| formula | space group | case | method | κ<sub>L</sub> along c at room temperature (r2SCAN-BTE) [W m-1 K-1] | experiment |
|---|---|---|---|---|---|
| BeO | F-43m | temperature: 300 | r2SCAN meta-GGA | 458.44 | BeO (P63mc): thermal conductivity 370 W/(m K) (300 K) |
| trigonal AlMgLiH<sub>6</sub> | #150 | temperature: 300 | r2SCAN meta-GGA | 11.61 | - |